| Crystal | Symmetry | measured | Functional | Result |
|---|---|---|---|---|
| TlYSe2 | P-3m1 | - | HSE06 | E_form -1.53 eV atom⁻¹ |
| NaRh2P | P4mm | - | the learned potential PET-MAD, at its own relaxed structure and not DFT's | volume after relaxation with a machine learning potential 18.27 Å³/atom; formation energy ΔEf with structures relaxed and evaluated by a machine-learned interatomic potential -0.463 eV atom⁻¹; MLIP energy above competing phases (MLIP-relaxed structures) 165 meV/atom |
| BaCuBi | P63/mmc | - | r2SCAN | calculated bandgap 0.00 eV |
| DyRh3IrPb | R3m | - | r2SCAN | volume per atom 17.5 Å³/atom |
| Na3CuMn2S4 | I-42m | - | PBE | volume per atom 22.7 Å³/atom |
| ScGaB2O6 | C2/c | - | r2SCAN | calculated Eg^dir 4.82 eV |
| tin | P43212 | - | the learned potential PET-MAD, at its own relaxed structure and not DFT's | MLIP equilibrium volume V0 31.03 Å³/atom; formation energy after relaxation with a machine-learned potential only 0.107 eV atom⁻¹; energy above hull (E_hull) from relaxation with only a machine learning interatomic potential 107 meV/atom |
| TbPd5In4 | R-3m | - | PBE | E_form -0.62 eV atom⁻¹ |
| BiHgO2I | C2/c | - | r2SCAN+D4 | E_form -0.84 eV atom⁻¹ |
| zinc silicate-II | - | - | r2SCAN | net spin moment 0.00 μB per atom |
| CsLuZnS3 | Cmcm | - | r2SCAN | E_form -1.75 eV atom⁻¹ |
| GdY2As2 | R-3m | - | r2SCAN | E_form -1.36 eV atom⁻¹ |
| CrFe2Co2B5 | P21/m | - | r2SCAN | E_form -0.29 eV atom⁻¹ |
| ZrCoGe | P4/nmm | - | r2SCAN | modulus of elasticity in shear 70 GPa; modulus of elasticity in tension 177 GPa |
| Fe2Ge2O7 | C2/m | - | r2SCAN | largest atom-resolved magnetic moment 3.87 μB; magnetization 0.00 T; lowest energy among non-FM spin configurations, referenced to FM -84 meV per magnetic atom |
| Hf3BN | R-3m | - | r2SCAN | density ρ 12.98 g/cm3; cohesive energy of the solid 7.14 eV atom⁻¹; total density of states (TDOS) at EF 0.603 per eV per atom |
| SrIn2P2 | R-3m | - | r2SCAN | net spin moment 0.00 μB per atom |
| Na2PS3 | C2/m | - | r2SCAN | calculated bandgap 3.20 eV |
| KMn4O8 | C2/m | - | r2SCAN+U | volume per atom 14.5 Å³/atom |
| Ta4SiO12 | I-4 | - | PET-OMAD, Reuss's bound at 300 K (on a structure that the potential relaxed and DFT didn't) | bulk modulus in the Reuss approximation at 300 K computed with a machine-learned force field 149 GPa |
| Li3AgC4 | C2/m | - | r2SCAN | volume per atom 14.1 Å³/atom |
| CuAl2Si2N5 | P21 | - | r2SCAN | E_form -1.18 eV atom⁻¹ |
| sodium metaborate | P21/c | NaBO2 (R-3c): volume 11.08 Å³/atom (diffraction) | r2SCAN | volume per atom 11.0 Å³/atom |
| Hg2P2Se6 | C2/c | volume 25.06 Å³/atom (diffraction) | r2SCAN+D4 | volume per atom 25.8 Å³/atom |
| Cs2CaBr4 | Pbam | - | r2SCAN+rVV10 | E_form -2.16 eV atom⁻¹ |
| Li5V3O8 | C2/m | - | r2SCAN+U | E_form -2.45 eV atom⁻¹ |
| double perovskite Ba2FeReO6 | - | - | r2SCAN | density ρ 7.79 g/cm3; energy above the convex hull of competing phases -20 meV/atom; cohesive energy of the solid 5.75 eV atom⁻¹; total density of states (TDOS) at EF 0.29 per eV per atom |
| Tl2CuNiF6 | P4/mbm | - | r2SCAN+rVV10 | density ρ 7.88 g/cm3; energy above the convex hull of competing phases 6 meV/atom; cohesive energy of the solid 3.95 eV atom⁻¹ |
| calcium amide | I41/amd | - | an optimally tuned hybrid | calculated bandgap 5.92 eV |
| BaAlSiH | Pmn21 | - | r2SCANh | calculated bandgap 1.28 eV |
| Gd3Sc2S7 | C2/m | - | r2SCAN | density ρ 5.03 g/cm3; energy above the convex hull of competing phases 10 meV/atom; cohesive energy of the solid 5.70 eV atom⁻¹; total density of states (TDOS) at EF 0.13 per eV per atom |
| TlAl2TeBr5 | Pm | - | HSEsol | net spin moment 0.00 μB per atom |